Task: estimate the r2SCAN+rVV10 result for LuCs3As2 (space group Ibam, #72).
Answer: mean atomic volume 41 A^3/atom

Q: What does DFT-r2SCAN give for ThCr2Si2-type Ni2LaAs2?
A: The mean atomic volume is 17 A^3/atom.

Task: estimate the DFT-PBE result for SnScBa (space group I4/mmm, #139).
Answer: mean atomic volume 35 A^3/atom

Q: What does DFT (LDA) give for LaCuGaGe2 (space group I4mm)?
A: The mean atomic volume is 18 A^3/atom.

Task: estimate the DFT-r2SCAN result for Ru2TbP2 (space group I4/mmm, #139).
Answer: mean atomic volume 16 A^3/atom

In experiments on YF3 (Pnma), the volume is 11.95 Å³/atom (diffraction).
Task: estimate the DFT-r2SCAN result for YF3 (space group P-3c1).
Answer: mean atomic volume 11 A^3/atom

Task: estimate the DFT-PBE result for PdLa (space group Pm-3m, #221).
Answer: mean atomic volume 25 A^3/atom

Task: estimate the DFT-r2SCAN result for ZrYSi2 (space group Pmn2_1, #31).
Answer: mean atomic volume 20 A^3/atom

Task: estimate the r2SCAN+rVV10 result for AcBO3 (space group P2_1/m, #11).
Answer: mean atomic volume 14 A^3/atom

Q: What does DFT-r2SCAN give for IrOsCaSi2 (space group I-4m2, #119)?
A: The mean atomic volume is 17 A^3/atom.

Task: estimate the DFT-PBEsol result for Zn2Ba4SiSb3 (space group Cm, #8).
Answer: mean atomic volume 33 A^3/atom

Q: What does DFT-r2SCAN give for HoNiBi2 (space group P4/nmm)?
A: The mean atomic volume is 24 A^3/atom.